With vdW-DF2, we obtain for MoAg4 (I4/m) a volume of 20 Å³ per atom.
With PBEsol, we obtain for monoclinic Co₂Pt₃Ni₃ (Pm) a volume of 12 Å³ per atom.
With r2SCAN+rVV10, we obtain for trigonal NbPt₄S₆Se₄ (P3m1) (uniaxial [112̄0] strain of +0.8%) a volume of 20 Å³ per atom.
With MACE-MPA-0 (machine-learned potential), we obtain for VCoGe (Pnma) a volume of 13 Å³ per atom.
Calculations on monoclinic VNi₅ (C2/m) with HSEsol yield a volume of 10 Å³ per atom.
Calculations on orthorhombic Ba₂Bi₂Se₇ (Imma) with MACE-MPA-0 (machine-learned potential) yield a volume of 33 Å³ per atom.
Calculations on CuZn2AlTe4 (Fmm2) with SevenNet-0 (machine-learned potential) yield a volume of 29 Å³ per atom.
Calculations on zeta phase FeZn₁₃ with PET-OMat-S (machine-learned potential) yield a volume of 15 Å³ per atom. Measurements on it find a volume of 14.66 Å³/atom (293 K, diffraction).
With r2SCAN, we obtain for TaAu3 (Pm-3m) a volume of 18 Å³ per atom.
Calculations on tetragonal Y₄SnN₅ (I4/m) with PBEsol yield a volume of 14 Å³ per atom.
Calculations on rhombohedral Zr₄Ir₂Co (R3̄m) (at 4 gigapascals) with r2SCAN yield a volume of 19 Å³ per atom.
With PBEsol, we obtain for hexagonal La₂PtAs₂ (P6₃/mmc) a volume of 25 Å³ per atom.
Calculations on monoclinic Mg₂Ni₁₀As₃P (C2) with MACE-MPA-0 (machine-learned potential) yield a volume of 13 Å³ per atom.
Calculations on tetragonal Cr₃CoAl₄ (P4/mmm) with PBEsol yield a volume of 13 Å³ per atom.
With HSE06, we obtain for rhombohedral NbAl₅ (R32) a volume of 16 Å³ per atom.
With GFN1-xTB (tight binding), we obtain for W3Se5Te (Cm) (remark: doubtful: it relaxed to a cell whose proportions differ from the given one's by over 8%) a volume of 19 Å³ per atom.